DFT results

GGA-PBEsol predicts that AlCo2Ni [P4/mmm] has a lattice parameter a of 3.449 Å, a unit-cell parameter c of 3.688 Å, a crystal density of 7.705 g cm⁻³, an average nearest-neighbor distance ⟨d_NN⟩ of 2.439 Å and an average distance between Co and its 12 nearest neighbours of 2.496 Å. Experiment gives NaBr (Fm-3m) a = 5.977 Å (cubic) and a density of 3.203 g/cm³ (rock salt, 298 K, X-ray density). r²SCAN gives rocksalt NaBr a lattice parameter a of 5.948 Å, a crystal density of 3.248 g cm⁻³, an average nearest-neighbor distance ⟨d_NN⟩ of 2.974 Å, a minimum first-shell coordination distance d_min of Na of 2.974 Å and a longest Na–X distance (X = first-shell neighbor) of 2.974 Å. r²SCAN predicts that GaB2N2P [I-4m2] (-0.5% biaxial strain in the (110) plane) has a lattice parameter a of 2.988 Å, a unit-cell parameter c of 12.87 Å, a crystal density of 4.344 g cm⁻³, an average nearest-neighbor distance ⟨d_NN⟩ of 1.779 Å, a minimum first-shell coordination distance d_min of B of 1.713 Å and a longest B–X distance (X = first-shell neighbor) of 1.903 Å. r²SCAN gives CdB2O4 [Cccm] (uniaxial strain ε = -1.6% along [100]) a lattice parameter a of 3.970 Å, a b-axis lattice constant of 8.083 Å, a unit-cell parameter c of 8.097 Å, a crystal density of 5.062 g cm⁻³, an average nearest-neighbor distance ⟨d_NN⟩ of 1.599 Å and a minimum first-shell coordination distance d_min of B of 1.455 Å. r²SCAN predicts that Sc2NiAl [Pmm2] has a lattice parameter a of 3.253 Å, a b-axis lattice constant of 4.531 Å, a unit-cell parameter c of 4.810 Å, a crystal density of 4.112 g cm⁻³ and an average nearest-neighbor distance ⟨d_NN⟩ of 2.711 Å. r²SCAN predicts that Cu2Co2PtMn [P4/mmm] has a lattice parameter a of 2.639 Å, a unit-cell parameter c of 10.87 Å, a crystal density of 10.86 g cm⁻³, an average nearest-neighbor distance ⟨d_NN⟩ of 2.572 Å and an average distance between Mn and its 12 nearest neighbours of 2.618 Å. r2SCAN+D3(BJ) predicts that ZnBiI [Cmcm] has a lattice parameter a of 4.769 Å, a b-axis lattice constant of 21.06 Å, a unit-cell parameter c of 4.278 Å, a crystal density of 6.203 g cm⁻³ and an average nearest-neighbor distance ⟨d_NN⟩ of 2.683 Å. Experimentally, BaSi2 (P-3m1) at ambient pressure has a = 4.061, c = 5.293 Å (polycrystal, powder XRD). Experimentally, BaSi2 (high-pressure form, EuGe2 type, P-3m1) has a density of 4.26 g/cm³. r²SCAN predicts that trigonal BaSi2 (at 4 gigapascals) has a lattice parameter a of 3.991 Å, a unit-cell parameter c of 5.199 Å, a crystal density of 4.480 g cm⁻³, an average nearest-neighbor distance ⟨d_NN⟩ of 2.673 Å, a minimum first-shell coordination distance d_min of Ba of 3.255 Å and a longest Ba–X distance (X = first-shell neighbor) of 3.255 Å. r²SCAN predicts that CsK2BiO4 [I-42m] (at 5 gigapascals) has a lattice parameter a of 6.511 Å, a unit-cell parameter c of 7.487 Å, a crystal density of 5.065 g cm⁻³, an average nearest-neighbor distance ⟨d_NN⟩ of 2.259 Å and an average of the 4 shortest interatomic distances from the Bi site of 1.991 Å. rev-vdW-DF2 gives WSTe [R3m] a lattice parameter a of 3.352 Å, a unit-cell parameter c of 19.80 Å, a crystal density of 8.883 g cm⁻³, an average nearest-neighbor distance ⟨d_NN⟩ of 2.535 Å, a minimum first-shell coordination distance d_min of S of 2.439 Å and a longest S–X distance (X = first-shell neighbor) of 2.439 Å. When TiO2 (I41/amd) is measured, a = 3.78, c = 9.51 Å (anatase, 300 K) and the density is 3.894 g/cm³ (anatase, 298 K, X-ray density from lattice parameters). GGA-PBEsol predicts that anatase TiO2 [I41/amd] has a lattice parameter a of 3.773 Å, a unit-cell parameter c of 9.564 Å, a crystal density of 3.896 g cm⁻³, an average nearest-neighbor distance ⟨d_NN⟩ of 1.930 Å, a minimum first-shell coordination distance d_min of O of 1.930 Å and a longest O–X distance (X = first-shell neighbor) of 1.985 Å. r²SCAN predicts that Hf4Co [I4/m] (at 6 gigapascals) has a lattice parameter a of 7.585 Å, a unit-cell parameter c of 3.216 Å, a crystal density of 13.88 g cm⁻³, an average nearest-neighbor distance ⟨d_NN⟩ of 2.700 Å and an average of the 8 shortest interatomic distances from the Co site of 2.700 Å. HSE predicts that Sc2AlN3 [I4/mmm] (at 3 gigapascals) has a lattice parameter a of 3.097 Å, a unit-cell parameter c of 12.93 Å, a crystal density of 4.255 g cm⁻³, an average nearest-neighbor distance ⟨d_NN⟩ of 2.078 Å, a minimum first-shell coordination distance d_min of N of 2.057 Å and a longest N–X distance (X = first-shell neighbor) of 2.310 Å. GGA-PBEsol gives PbSnSSe [Cm] a lattice parameter a of 14.28 Å, a b-axis lattice constant of 4.146 Å, a unit-cell parameter c of 8.565 Å, a crystal density of 7.087 g cm⁻³, an average nearest-neighbor distance ⟨d_NN⟩ of 2.706 Å and a conventional unit-cell parameter β of 126.1 °. HSE predicts that MgCdTe2 [R3m] (uniaxial strain ε = -1% along [0001]) has a lattice parameter a of 4.621 Å, a unit-cell parameter c of 22.29 Å, a crystal density of 4.738 g cm⁻³, an average nearest-neighbor distance ⟨d_NN⟩ of 2.802 Å, a minimum first-shell coordination distance d_min of Te of 2.786 Å and a longest Te–X distance (X = first-shell neighbor) of 2.834 Å. When Ni3Al (Pm-3m) is measured, a = 3.566 Å (L1_2) and the density is 7.5 g/cm³. r²SCAN gives γ′-Ni3Al a lattice parameter a of 3.526 Å, a crystal density of 7.691 g cm⁻³ and an average nearest-neighbor distance ⟨d_NN⟩ of 2.493 Å.